Within r²SCAN+D3(BJ)-ATM, orthorhombic GaV$_2$ (Cmcm, no. 63) is found to have a volume of 13.4 Å³ per atom.

Within PBEsol, VCrMnGe (F-43m) (remark: doubtful) is found to have a volume of 12.0 Å³ per atom.

Within HSE06, BaCa2ScO4F (I4/mcm) is found to have a volume of 14.6 Å³ per atom.

Within PBEsol+U, trigonal NiRbO$_6$I (P312, no. 149) is found to have a volume of 15.0 Å³ per atom.

Within r²SCAN, cubic AlFeCuTi (F$\bar{4}$3m, no. 216) is found to have a volume of 12.7 Å³ per atom.

Within PBEsol, tetragonal Ni$_2$PdSi$_2$ (I4/mmm, no. 139) is found to have a volume of 12.8 Å³ per atom.

orthorhombic Au$_2$V (Cmcm, no. 63) (+3.6% biaxial strain in the (010) plane) was studied in PBEsol, where its volume equals 16.8 Å³ per atom. Measurements on unstrained Au2V (Cmcm) find a volume of 15.93 Å³/atom (diffraction).

In3GaO (Pm-3m) was studied in MACE-MPA-0 (machine-learned potential), where its volume equals 20.9 Å³ per atom.

Within SOGGA11, hexagonal Al$_2$Ir$_3$Ta (P6$_3$/mmc, no. 194) is found to have a volume of 15.2 Å³ per atom.

Within r²SCAN, tetragonal AuIn$_3$Sb$_4$ (P4/mmm, no. 123) is found to have a volume of 27.0 Å³ per atom.

orthorhombic AlPrBaO$_4$ (Fmm2, no. 42) was studied in N12 (remark: doubtful: it relaxed to a cell whose proportions differ from the given one's by over 8%), where its volume equals 13.4 Å³ per atom.

PbCd4S5 (R3m) was studied in r²SCAN, where its volume equals 27.2 Å³ per atom.